Ta2AlC MAX phase [P6_3/mmc] | B3LYP (remark: without LO-TO splitting) | highest phonon wavenumber at q = 0 (without LO–TO splitting) 653 cm^-1
rock-salt KBr | B3LYP (remark: without LO-TO splitting) | highest phonon wavenumber at q = 0 (without LO–TO splitting) 99 cm^-1; vs measured: KBr (Fm-3m): highest zone-centre phonon 115 cm⁻¹ (film, far-infrared transmission)
SrFe12O19 [P6_3/mmc] | PET-OMat, harmonic, on a structure that the potential relaxed and DFT didn't (remark: without LO-TO splitting) | highest phonon wavenumber at q = 0 (without LO–TO splitting) 707 cm^-1; vs measured: SrFe12O19 (hexagonal M-type hexaferrite, P63/mmc): highest zone-centre phonon 734 cm⁻¹ (film, 300 K, Raman)
monazite-type LaVO4 | DFT-r2SCAN (remark: without LO-TO splitting) | highest phonon wavenumber at q = 0 (without LO–TO splitting) 897 cm^-1; vs measured: highest zone-centre phonon 882 cm⁻¹ (single crystal, polarized Raman)
α-KLuW2O8 | DFT-PBE (remark: without LO-TO splitting) | highest phonon wavenumber at q = 0 (without LO–TO splitting) 907 cm^-1
orthorhombic SrBi2Nb2O9 | SCAN (remark: without LO-TO splitting) | highest phonon wavenumber at q = 0 (without LO–TO splitting) 885 cm^-1
zinc-blende ZnSe | PBE+D3 (remark: without LO-TO splitting) | highest phonon wavenumber at q = 0 (without LO–TO splitting) 208 cm^-1; vs measured: highest zone-centre phonon 205 cm⁻¹ (zinc blende, powder, 300 K, Raman scattering)
zinc-blende ZnS [F-43m] | RPBE (remark: without LO-TO splitting) | highest phonon wavenumber at q = 0 (without LO–TO splitting) 246 cm^-1; vs measured: highest zone-centre phonon 277 cm⁻¹ (Raman scattering at room temperature)
diamond cubic Si [Fd-3m] | r2SCAN+D4 (remark: without LO-TO splitting) | highest phonon wavenumber at q = 0 (without LO–TO splitting) 523 cm^-1; vs measured: highest zone-centre phonon 521 cm⁻¹ (diamond, Raman scattering)
K4Nb6O17 [Pna2_1] | DFT (LDA) (remark: without LO-TO splitting) | highest phonon wavenumber at q = 0 (without LO–TO splitting) 919 cm^-1
cubic Co3O4 | optB88-vdW (remark: without LO-TO splitting) | highest phonon wavenumber at q = 0 (without LO–TO splitting) 632 cm^-1; vs measured: highest zone-centre phonon 689.6 cm⁻¹ (polycrystal, 295 K, Raman)
monoclinic GaTe | MS2 (remark: without LO-TO splitting) | highest phonon wavenumber at q = 0 (without LO–TO splitting) 281 cm^-1; vs measured: highest zone-centre phonon 284 cm⁻¹ (Raman scattering)
YBCO (Ba2YCu3O7) | r2SCAN, harmonic (remark: without LO-TO splitting) | highest phonon wavenumber at q = 0 (without LO–TO splitting) 576 cm^-1
ZnTe [F-43m] | rVV10 (remark: without LO-TO splitting) | highest phonon wavenumber at q = 0 (without LO–TO splitting) 167 cm^-1; vs measured: highest zone-centre phonon 177 cm⁻¹ (zinc blende, single crystal, 300 K, off-resonance Raman)
scheelite CaWO4 | r2SCAN0 (remark: without LO-TO splitting) | highest phonon wavenumber at q = 0 (without LO–TO splitting) 967 cm^-1; vs measured: highest zone-centre phonon 911 cm⁻¹ (room-temperature Raman scattering)
zinc-blende GaN | LAK (remark: without LO-TO splitting) | highest phonon wavenumber at q = 0 (without LO–TO splitting) 541 cm^-1; vs measured: highest zone-centre phonon 552 cm⁻¹